First-principles data

1. Al3NiTi2 (R-3m), in the Ti2PdAl3 lattice: GGA-PBEsol lowest optical phonon at the zone centre (negative if imaginary) 104.5 cm⁻¹
2. Hf3TiB4 (Pmm2): HSE06 volume 12 Å³ per atom
3. delafossite silver indium oxide, -2% strain applied along the [11-20] axis: DSH calculated band gap 2.3 eV [measured: unstrained AgInO2 (R-3m): band gap = 2.0 eV]
4. PtIr5 (Cmmm): r²SCAN+rVV10 density of states within about 0.2 eV of the Fermi level 0.975 states/eV per atom
5. epsilon-SnCu3 (Pmmn), under biaxial strain of +1.6% in the (001) plane: r²SCAN+SOC volume 14 Å³ per atom [measured: unstrained SnCu3 (Pmmn): volume = 14.05 Å³/atom (diffraction)]
6. Al6GaSb3As4 (R3m): GAM volume 27 Å³ per atom
7. TiPtZn (P-3m1): TM volume 15 Å³ per atom
8. Ca2CN2O (R-3m): GGA-PBEsol (remark: without LO-TO splitting) top optical phonon 2179 cm⁻¹
9. InAl3N3As (R3m): SCAN (remark: doubtful: it includes the strain energy of another functional's geometry) energy of formation -0.7 eV per atom
10. Mg4PdTl (I422): r²SCAN volume 21 Å³ per atom
11. Ga4NP3 (R3m): r²SCAN density 4.455 g/cm³, mean distance to the nearest neighbour 2.204 Å, lattice constant a 3.706 Å, lattice constant c 36.27 Å, mean distance from the Ga site to its first shell of neighbours 2.263 Å
12. Mg3HgZn2S2Se4 (P1): GGA-PBEsol volume 24 Å³ per atom